Crystal	Space group	System	Functional	Calculated Eg (direct) [eV]	experiment
CdLiCsF4	P4/mmm	in the unit cell of CsLiZnF4	HSEsol	6.247	-
Al2CS	R3m	-1.2% biaxial strain in the (0001) plane	PBEsol	1.625	-
ordered RbMg0.5Zn0.5F3	P4/mmm	biaxial ε∥ = -0.75%, (001) plane	HSE06@PBE	8.259	-
ScInCu2O4	P-3m1	-	HSEsol	2.784	-
In2SiGeO7	Cm	-0.8% axial strain in the [001] direction	PBE	2.491	-
ferroelectric LiNbO3	R3c	-0.5% uniaxial strain along [11-20]	r2SCAN	4.045	unstrained LiNbO3 (R3c): smallest direct gap = 4.0 eV (single crystal, 298 K, direct transition)
alpha-Al2O3	-	at p = 3 GPa	PBEsol	6.179	Al2O3 (α (corundum), R-3c) at ambient pressure: band gap = 9.0 eV (approximate value)
ordered Si0.5Ge0.5	Cm	-	LAK	1.276	-
ordered BaZr0.5Ti0.5O3	P4mm	biaxial ε∥ = -1.5%, (001) plane	SCAN	3.026	-
InScYN3	P3m1	applied [11-20]–[0001] shear of +3.6%	r2SCAN	2.370	-
ZnLiF3	Cmcm	at p = 8 GPa	PBE0@PBE	8.238	-
2H-AlP	-	biaxial ε∥ = -1.2%, (11-20) plane	GW (G₀W₀@LDA)	3.130	unstrained AlP (F-43m): smallest direct gap = 3.56 eV (300 K)
HfSrO3	P4mm	at p = 10 GPa	r2SCAN	4.672	HfSrO3 (Pnma): band gap = 6.1 eV (film, spectroscopic ellipsometry)
InBi2Sb3S9	-	2D sheet	PBEsol	0.992	-
CdTe	-	at p = 2 GPa	GLLB-SC	1.621	CdTe (zincblende, F-43m) at ambient pressure: band gap = 1.56 eV (300 K)
ordered PbS0.8Te0.2	I4/m	-	mBJ	0.867	-
MoSe2	-	2D sheet	PBE	1.456	-
SnSe2	-	2D sheet, in the unit cell of SnS2	PBE	1.064	-
tetragonal BiOBr	-	biaxial ε∥ = +0.8%, (001) plane	PBE+D3(BJ)	2.273	unstrained BiOBr (P4/nmm): smallest direct gap = 3.0 eV (293 K, optical absorption)
Hf8O13	R-3	biaxial ε∥ = +1.6%, (10-10) plane	PBE0@PBE	2.046	-
Sn2HfBa3O9	P4/mmm	-	optB88-vdW	1.379	-
PdCs2I6	I4/mmm	biaxial ε∥ = +1%, (001) plane	HSE06@PBE	1.211	-
MgCaTe2	P3m1	(0001) in-plane biaxial strain of +3.6%, no out-of-plane cell relaxation	PBEsol	1.976	-
SnZnO2	Imma	-	PBE+D3(BJ)	1.711	-